[HSE06@PBE] indium tantalate (InTaO4), (001) slab, around 8 angstroms thick, outermost oxygen swapped out for tellurium: computed minimum direct energy gap = 1.177 eV
[vdW-DF-C09] InAl2ScY2N6 in C2/m: average electron effective mass = 0.44 m₀
[r2SCAN] YRbOS in Pmm2, tellurium-on-sulfur substitution (TeS), on 1 of 8 sublattice sites (remark: doubtful: it includes the strain energy of another functional's geometry): ΔE_sub = 1.22 eV
[PBEsol] SnGeO4(001) in I4_1/a, slab thickness = 5.4 Å: ionization potential = 7.78 eV
[MACE-MPA-0 (machine-learned potential)] L12 FePd3: formation energy from the elements = -0.10 eV/atom [experiment: formation enthalpy = -63.99 kJ/mol (high-temperature direct synthesis calorimetry)]
[PET-OMat-S (machine-learned potential)] ScAlN2 in P3m1, (11-20) surface, 10.0 Å film: surface formation energy = 1.34 J/m²
[LDA] ZnMgCs2F6 in Fm-3m (remark: doubtful): harmonic mean of the directional hole effective masses = 2.359 m₀
[r2SCAN] PtZrGe(110) in F-43m, slab thickness = 8.7 Å (remark: doubtful: it includes the strain energy of another functional's geometry): surface formation energy = 2.07 J/m²
[PBE+D3(BJ)] ScSbSeTe2 in R3m, freestanding sheet, 3-layer-thick film: cleavage energy Ecl = 0.81 J/m²
[PBE] potassium chloride (KCl), (110) slab, around 9 angstroms thick, outermost potassium swapped out for sodium: EA = 2.30 eV
[HSE06@PBE] arsenic triselenide (As2Se3) in C2/m: computed band gap Eg = 0.94 eV [experiment: As2Se3 (amorphous): optical gap = 1.7 eV (optical absorption edge)]
[PBE] chalcopyrite CuAlS2 in I-42d, (110) surface, 9.4 Å film: EA = 4.05 eV
[LDA] HfFeGe in P-62m, (10-10) surface, 5.6 Å film: density of electronic states g(E) within roughly 0.2 eV on either side of the Fermi level = 0.838 states/eV per atom, spin polarization P close to the Fermi level = -42.99 %
[PBEsol] NbZr2CN2 in Cm: V/N = 12.5 Å3/atom
[LDA] rutile chromium dioxide(100), slab thickness = 8.8 Å (remark: doubtful: it includes the strain energy of another functional's geometry): surface formation energy = 1.50 J/m²
[PBEsol] Ga3PAsSb(11-20) in P3m1, slab thickness = 8.1 Å: surface formation energy = 0.58 J/m²
[revPBE] Pd2KO3 in R-3m, barium-on-potassium substitution (BaK), on 1 of 8 sublattice sites (remark: doubtful: a missing or small moment may come from starting with too little spin, or none): total magnetic moment per cell = 0.000 Bohr magnetons, maximum atom-resolved spin moment = 0.000 Bohr magnetons
[PBE] TiVO4 in Cmmm, (010) surface, 13.2 Å film: WF = 5.44 eV
[r2SCAN] wurtzite MgTe in P63mc, (11-20) surface, 11.5 Å film: ionization potential = 6.16 eV
[PBE] HfZr2N3 in I4/mmm: formation energy from the elements = -1.75 eV/atom
[LDA] zinc-blende ZnSe in F-43m: computed band gap Eg = 1.09 eV [experiment: band gap = 2.7 eV (zincblende, 298 K)]
[LDA] beta-InSe in P63/mmc (remark: doubtful: the gap is so narrow that the bands may be crossed or inverted): computed minimum direct energy gap = 0.143 eV [experiment: band gap = 1.28 eV]
[LDA] alpha-tin monoxide in P4/nmm, freestanding sheet, 2-layer-thick film: ionization potential = 4.53 eV [experiment: SnO (P4/nmm): ionisation energy = 4.65 eV (film, p-type, measured in air, photoelectron spectroscopy in air)]
[revPBE+D3(BJ)] GeSiO4(010) in P2_1/c, slab thickness = 8.7 Å: EA = 5.30 eV